Simulation summary

Ge3Sc2 (Immm, #71), (011) surface by RPBE => ΔE_N (RPBE) -0.12 eV
In2IrLa (Cmcm, #63) by r²SCAN => mass density 9.96 g/cm^3, energy above the convex hull of competing phases -10 meV atom⁻¹, cohesive energy of the solid 4.66 eV per atom, density of states at the Fermi level 0.46 per eV per atom
C4Hf5O (C2/m, #12), (201) surface by r²SCAN => surface energy 2.12 J m⁻²
Zn2Sn2SbP3 (C2) by r²SCAN+rVV10 => cell volume per atom 24.3 Å³/atom
B2MgO6Pb (R-3, #148) by HSE => calculated smallest direct gap 3.92 eV
BaO24Pb7Ti4Zr4 (Fmm2, #42) by r²SCANh => cell volume per atom 13.5 Å³/atom
NTaW (P4/nmm, #129) by r²SCAN => incompressibility 340 GPa
Fe2O5Sr2 (Fmmm, #69) by r²SCANh => calculated smallest direct gap 2.73 eV, mass density 5.00 g/cm^3, energy above the convex hull of competing phases 29 meV atom⁻¹; vs experimental value: Fe2O5Sr2 (Ima2): band gap 2.0 eV (film, optical transmission edge)
H-type lanthanum disilicate (P-1, #2), interstitial B atom by r²SCAN => E_bind (single B interstitial) -3.31 eV, ΔV_rel(B_i) 14.8 Å^3, net spin moment change of the simulation cell after inserting one boron atom 1 μB
SrMg3Ga2 (C2/m) by r²SCAN (remark: −0.63 eV and −0.72 eV on other faces) => r²SCAN adsorption energy difference ΔE_Cl − ΔE_OH -0.931 eV
Al2GeRu3 (Cmmm, #65), (100) surface by r²SCAN => vacuum work function 4.71 eV
Ge7N10Ra (Pc, #7) by r²SCAN => mass density 5.78 g/cm^3, energy above the convex hull of competing phases 21 meV atom⁻¹, cohesive energy of the solid 4.54 eV per atom
Fe-langasite Fe3O14Si2Sr3Ta by HSE => enthalpy of formation -2.69 eV per atom
Cu2GeSTe3Zn (Cm, #8) by HSE => calculated smallest direct gap 0.66 eV, calculated E_gap with SO coupling 0.37 eV
Pt2Si3 (P6_3/mmc, #194), (0001) surface by r²SCAN => surface energy 1.29 J m⁻²
Al2Te2Se (Cc) by DD-r²SCANH with spin-orbit coupling => calculated energy band gap 3.12 eV
BrCa4HN2 (R-3m, #166), (01-18) surface by r²SCAN => surface energy 0.56 J m⁻²
F72In12NP11 (P-3m1, #164) by r²SCAN => cell volume per atom 14.9 Å³/atom
N5Ti8 (P-4m2, #115) by r²SCAN+rVV10 => Wulff shape elongation 1.02, Wulff shape flatness 1, fraction of the Wulff shape covered by the predominant {hkl} family 62 %, mean specific surface energy of the Wulff polyhedron 2.121 J m⁻², energy of formation of a 5 nm nanocrystal -1.420 eV per atom
S16TiW7 (P-6m2, #187) by HSE06+D3 => mass density 7.61 g/cm^3, energy above the convex hull of competing phases 56 meV atom⁻¹
Co2Al (P4/mmm) by r²SCAN => mass density 7.06 g/cm^3, energy above the convex hull of competing phases 40 meV atom⁻¹, cohesive energy of the solid 4.67 eV per atom, density of states at the Fermi level 0.54 per eV per atom
spinel cadmium chromite by HSE => calculated energy band gap 4.06 eV
Al2S8Zn5 (C2, #5) by r²SCAN => magnetization M 0.00 μB/atom
diindium pentatelluride (C2/m, #12) by r²SCAN+rVV10 => cell volume per atom 34.7 Å³/atom; vs experimental value: In2Te5 (C2/c): volume 35.19 Å³/atom (diffraction)
antiperovskite AlLa3N, (210) surface by GGA-PBEsol => vacuum work function 2.65 eV
Ga2PSb (I-42d, #122), (102) surface by r²SCAN+rVV10 => surface energy 0.82 J m⁻²
HgMg2S3 (Fdd2, #43), (010) surface by band alignment in G0W0 (on r²SCAN's bands) => ionization energy (G0W0) 7.56 eV, G0W0 electron affinity 4.26 eV
FeMg7Mo15O56V (P1, #1) by r²SCAN+U => enthalpy of formation -2.17 eV per atom
As2MgO8Sn (C2/m, #12) by r²SCAN => mass density 4.75 g/cm^3, energy above the convex hull of competing phases 31 meV atom⁻¹, cohesive energy of the solid 4.55 eV per atom
GaGe (F-43m, #216) by r²SCAN => enthalpy of formation 0.18 eV per atom
Cu8Al7NbO16 (R-3m) by B3LYP => mass density 5.07 g/cm^3, energy above the convex hull of competing phases 131 meV atom⁻¹
As2Ge2Se5 (P-3m1, #164) by vdW-DF-cx => mass density 5.74 g/cm^3, energy above the convex hull of competing phases 5 meV atom⁻¹